Computed values

- monoclinic Na3HF2 (C2/m), uniaxial strain ε = -0.8% along [100]: HSE06@PBE theoretical band gap Eg 5.35 eV
- trigonal InAl2P3 (indium aluminum phosphide) (P3m1), P = 6 GPa: GW (G0W0@LDA) theoretical band gap Eg 1.73 eV
- Na3VO4 (I-42m), +1.6% biaxial strain in the (001) plane: r2SCAN0 theoretical band gap Eg 6.55 eV
- Hg3Zn2SeTe4 (R3m), -1.5% biaxial strain in the (0001) plane: r2SCAN theoretical band gap Eg 0.00 eV
- GaInO3 (R3m): PBEsol theoretical band gap Eg 0.38 eV; vs expt.: GaInO3 (β-Ga2O3 type, C2/m): band gap 3.3 eV (approximate)
- KBBF (KBe2BO3F2): GW (G0W0@PBE) theoretical band gap Eg 9.03 eV; vs expt.: optical gap 8.43 eV (UV absorption edge)
- orthorhombic MgCdZnO3 (magnesium cadmium zinc oxide) (Imm2), uniaxial strain ε = +3% along [100]: PBE0@PBE theoretical band gap Eg 2.97 eV
- tetragonal K2ClBr (P4/mmm), P = 4.5 GPa: PBE theoretical band gap Eg 5.20 eV
- B2PN, 2D slab, uniaxial strain εxx = -0.8%, x ∥ shortest lattice vector: GFN1-xTB (tight binding) theoretical band gap Eg 0.96 eV
- trigonal Re2SSe2Te (P3m1): WC theoretical band gap Eg 0.00 eV
- cubic ScNiSb (scandium nickel antimonide) (F-43m), keeping the LuNiSb lattice: HSE06 theoretical band gap Eg 0.37 eV; vs expt.: unstrained ScNiSb (F-43m): band gap 0.38 eV (Arrhenius fit of resistivity)
- monoclinic HfTi3Si4 (hafnium titanium silicide) (Pm), (001)-plane biaxial strain: +3%, cell clamped out of plane: TPSS theoretical band gap Eg 0.00 eV
- orthorhombic Zn7SSe6 (Imm2), uniaxial strain ε = -1.2% along [100]: PBEsol theoretical band gap Eg 1.24 eV
- orthorhombic GeSnO4 (Cmmm): GW (G0W0@PBE) theoretical band gap Eg 2.66 eV
- 2H-PbI2: PBE0@PBE theoretical band gap Eg 3.54 eV; vs expt.: band gap 2.32 eV (hexagonal, 298 K)
- cubic RuNi2Si (ruthenium nickel silicide) (Fm-3m): PBE+rVV10L theoretical band gap Eg 0.00 eV
- monoclinic AuIn3 intermetallic (C2/m): PBEsol theoretical band gap Eg 0.00 eV
- tetragonal Na3AsS4 (P-421c), P = 3 GPa: HSE06@PBE theoretical band gap Eg 2.27 eV
- trigonal MgZn2Te3 (magnesium zinc telluride) (P3m1), (11-20) in-plane biaxial strain of +1.6%: HSE06@PBE theoretical band gap Eg 1.94 eV
- trigonal LaBiSc2O6 (lanthanum bismuth scandium oxide) (P3m1), P = 2.5 GPa: PBE theoretical band gap Eg 1.89 eV
- monoclinic ZrSn2GeSi2N8 (Pm): HSE06 theoretical band gap Eg 2.64 eV
- Hf3N4 (Fd-3m): HSE06@PBE theoretical band gap Eg 2.07 eV; vs expt.: Hf3N4 (I-43d): band gap 2.05 eV (soft X-ray absorption and emission spectroscopy)
- WHf3Se2Te6 (P3m1): r2SCAN+rVV10 theoretical band gap Eg 0.00 eV
- hexagonal InAl2N3 (indium aluminum nitride) (P63mc): HSE06@PBE theoretical band gap Eg 2.44 eV
- trigonal PtSnS3Se (P3m1), keeping the TaSnS3Se lattice: rSCAN theoretical band gap Eg 0.71 eV
- trigonal HgZnS2 (mercury zinc sulfide) (P3m1), uniaxial strain ε = +0.8% along [0001]: HSE06@PBE theoretical band gap Eg 1.26 eV
- monoclinic B4N3P (Cm), +2.4% shear, axes [010] and [100]: PBE theoretical band gap Eg 1.42 eV
- trigonal Ti3Pt3Ge2Si (P3m1), (0001)-plane biaxial strain: +1%, cell clamped out of plane: PBE+SOC theoretical band gap Eg 0.63 eV
- monoclinic Cu2InAlO4 (copper indium aluminum oxide) (P2/m), (001) in-plane biaxial strain of -1.6%: LDA theoretical band gap Eg 0.94 eV
- rhombohedral MgCdTe2 (magnesium cadmium telluride) (R-3m): LDA (VWN) theoretical band gap Eg 0.00 eV
- Ni3Sb (P63/mmc), +0.5% biaxial strain in the (0001) plane: PBEsol theoretical band gap Eg 0.00 eV
- Cd2Zn2S3Se (P3m1), +1% uniaxial strain along [0001]: HSE06@PBE theoretical band gap Eg 2.13 eV